Calculated properties

Within HSE06@PBE, monoclinic silicon(IV) oxide (SiO2) (space group Cc) is found to have a calculated smallest direct gap of 7.532 eV. Measurements on SiO2 (P42/mnm) find an optical gap of 8.75 eV (single crystal, 290 K, optical absorption threshold).
Na2Te (space group Fm-3m) (+1.6% uniaxial strain along [110], other dimensions held) was studied in HSE06@PBE, where its calculated band gap equals 2.77 eV.
trigonal VNbCN (space group P3m1) was studied in DFT-PBEsol, where its density of states within about 0.2 eV of the Fermi level equals 0.502 states/eV per atom, its mean Fermi velocity equals 3.607 10⁵ m/s, its shear modulus (Hill average) equals 154.6 GPa, its Young's modulus (Hill average) equals 399.7 GPa, its elastic constant C11 equals 575.0 GPa and its elastic constant C12 equals 198.1 GPa.
wurtzite aluminium nitride (under uniaxial strain of +3% in the [11-20] direction) was studied in DFT-PBEsol, where its lowest optical phonon at the zone centre (negative if imaginary) equals 234.0 cm⁻¹, its mean lattice thermal conductivity at 300 K equals 269.8 W/(m K), its lattice thermal conductivity across the c axis at 300 K equals 278.3 W/(m K), its lattice thermal conductivity along the c axis at 300 K equals 252.6 W/(m K) and its mean lattice thermal conductivity at 300 K with a single isotope of each element equals 270.0 W/(m K). In experiments on unstrained AlN (2H, P63mc), the thermal conductivity is 2.85 W/(cm K), or 285 W/(m K). In experiments on unstrained AlN (P63mc), the thermal conductivity is 170 W/(m K) (packaging material) and the thermal conductivity is 250 W/(m K) (ceramic).
Hf2TiSi3 (space group P-3m1) was studied in DFT-PBEsol, where its energy of formation equals -0.56 eV per atom.
Zr2HfC (space group P63/mmc) was studied in DFT-PBEsol, where its calculated band gap equals 0.00 eV.
Within PET-MAD-S 1.6 (machine-learned potential), B4AsN3 (space group P-43m) is found to have a mean lattice thermal conductivity at 300 K of 39.36 W/(m K) and a mean lattice thermal conductivity at 300 K with a single isotope of each element of 40.65 W/(m K).
Within DFT-r2SCAN, tetragonal Ru2GeHf (space group P4/mmm) (remark: doubtful) is found to have a density of states within about 0.2 eV of the Fermi level of 0.280 states/eV per atom.
Within PBEsol on HSE06 bands with spin–orbit coupling, zinc blende boron nitride (under uniaxial strain of -2% in the [110] direction) is found to have an electron mobility at 300 K (mean over directions) of 1308 cm²/(V s), an electron mobility at 300 K (along the stress) of 1217 cm²/(V s) and an electron mobility at 300 K (across the stress, on average) of 1353 cm²/(V s). Experiment gives BN (zincblende, F-43m) an electron mobility of 200 cm²/(V s) (n-type, highest achieved, donor density 6e16 cm-3).
trigonal Pt2Si3 (space group P-3m1) was studied in PW91, where its volume equals 16.4 Å³ per atom.
Within PET-OMAD-S (machine-learned potential), chalcopyrite lithium gallium ditelluride (space group I-42d) (pressure: 2 GPa) is found to have a volume of 27.6 Å³ per atom.
Within DFT-PBE, zinc blende indium monophosphide (space group F-43m) (+2.4% axial strain along [110] at fixed cross-section) is found to have an energy relative to the unstrained cell of 4.840 meV/atom and a uniaxial stress, positive in tension of 2.441 GPa.
Within DFT-PBEsol, beta-stannous telluride (remark: without LO-TO splitting) is found to have a top optical phonon of 34 cm⁻¹. As measured, SnTe (Fm-3m) has a zone-centre TO phonon of 3.2 meV (rock salt, 4 K).
Within DFT-r2SCAN, hcp scandium is found to have a volume of 24.9 Å³ per atom. As measured, Sc (P63/mmc) has a volume of 24.81 Å³/atom (diffraction).
B1 rubidium fluoride (pressure: 3 GPa) was studied in PET-OMAD-S (machine-learned potential), where its volume equals 20.3 Å³ per atom. In experiments on RbF (Fm-3m) at ambient pressure, the volume is 22.43 Å³/atom (diffraction).
tetragonal TaNbC2 (space group P4/mmm) was studied in DFT-PBEsol, where its bulk modulus equals 334 GPa.